First-principles data

Calculations on AlNbP₂I₂ in P2/m with PBE+D3(BJ) yield a density of states within about 0.2 eV of the Fermi level of 0.469 states/eV per atom. With PBEsol, we obtain for Nb₃MoRu₄ in Pmmm a formation energy of -0.07 eV per atom. Calculations on Na₂SiO₃ in Cmc2₁ with PET-OMAD-S (machine-learned potential) yield a volume of 13.0 Å³ per atom. In experiments on it, the volume is 12.58 Å³/atom (diffraction). Calculations on Hf₂GeSiO₈ in Pm with PBEsol yield a hole mass (harmonic mean over directions) of 1.745 m_e. With PBEsol, we obtain for PtCu2 in P-3m1 a volume of 12.8 Å³ per atom. Calculations on MgCdZn₂O₄ in P3m1 with MACE-MPA-0 (machine-learned potential) (remark: without LO-TO splitting) yield a highest zone-center phonon frequency of 560 cm⁻¹. Calculations on MgSn5O6 in Cm with SevenNet-l3i5+D3(BJ) (machine-learned potential) yield a volume of 17.5 Å³ per atom. With PBE, we obtain for GaAl₃O₆ in R3̄ (+2% uniaxial strain along [11-20], other dimensions held) a calculated smallest direct gap of 4.363 eV. In experiments on GaAl3O6 (alloy, R-3c), the band gap is 7.88 eV (film, XPS energy-loss onset). Calculations on cubic SrTiO₃ in Pm3̄m (+4.5% biaxial strain in the (001) plane) with GW (G₀W₀@PBE) yield a calculated smallest direct gap of 3.392 eV. In the lab, unstrained SrTiO3 (cubic perovskite, Pm-3m) shows a smallest direct gap of 3.75 eV. With EAM (force field), we obtain for Co₃Ag₂Cu in P3m1 a volume of 13.5 Å³ per atom. Calculations on Cu₂Au in P6₃/mmc (at 6 GPa) with LDA yield a density of states within about 0.2 eV of the Fermi level of 0.268 states/eV per atom. Calculations on Mg₂CrMoO₈ in Amm2 (-1.5% uniaxial strain along [100]) with HSE06 (remark: doubtful: the run may have ended in a false, metastable or unconverged electronic or spin state) yield a calculated smallest direct gap of 3.898 eV. Calculations on GaAlBN₃ in C222₁ with PBE yield a mean electron effective mass of 0.38 electron masses. Calculations on In₂AlP₂As in P3m1 (on the lattice of In2GaP2As) with r²SCAN yield a mean distance to the nearest neighbour of 2.479 Å and a mean distance from the Al site to its 4 nearest neighbours of 2.443 Å. Calculations on IrO₂ in P4₂/mnm (+1% biaxial strain in the (110) plane) with PBEsol yield a density of states within about 0.2 eV of the Fermi level of 0.494 states/eV per atom, an energy relative to the unstrained cell of 4.578 meV/atom and a mean in-plane stress, positive in tension of 7.104 GPa. Calculations on LaScTa2O8 in Cm with PBEsol (remark: doubtful) yield a mean electron effective mass of 1.53 electron masses. With PET-MAD-S 1.6 (machine-learned potential), we obtain for LiSbTa2N4 in I-4m2 (remark: without LO-TO splitting) a highest zone-center phonon frequency of 555 cm⁻¹. With GLLB-SC, we obtain for Sn₂S₃Se in Imm2 (+2.4% uniaxial strain along [100], other dimensions held) a mean electron effective mass of 0.44 electron masses. With PBE, we obtain for YFe2RhGe2 in Cmmm a net magnetic moment of 0.39 μB per atom. Calculations on RuPtGeSi in P2₁ (-0.75% biaxial strain in the (010) plane) with PBE yield a lattice constant a of 4.829 Å, a lattice constant b of 4.876 Å, a lattice constant c of 4.855 Å, a density of 11.53 g/cm³, a mean distance to the nearest neighbour of 2.524 Å and a shortest distance from Pt to its first shell of neighbours of 2.507 Å. With PBEsol, we obtain for hcp Pd in P63/mmc a density of states within about 0.2 eV of the Fermi level of 2.307 states/eV per atom, a shear modulus (Hill average) of 44.27 GPa, a Young's modulus (Hill average) of 123.8 GPa, an elastic constant C11 of 276.4 GPa, an elastic constant C12 of 192.2 GPa and an elastic constant C13 of 148.1 GPa. As measured, Pd (Fm-3m) has a shear modulus of 43 GPa (polycrystal, coarse-grained, fully dense) and a Young's modulus of 121 GPa. Calculations on cubic SrVO3 in Pm-3m (+1% biaxial strain in the (111) plane) with r²SCAN yield a largest spin moment on one atom of 1.008 μB. With r²SCAN, we obtain for NaBiSn2O6 in P4mm (at 1.5 GPa) a lattice constant a of 5.732 Å, a lattice constant c of 4.067 Å, a density of 7.025 g/cm³, a mean distance to the nearest neighbour of 2.100 Å, a shortest distance from Na to its first shell of neighbours of 2.591 Å and a longest distance from Na to its first shell of neighbours of 2.894 Å. Calculations on MgZnSe₂ in P3m1 with LDA yield a mean electron effective mass of 0.13 electron masses.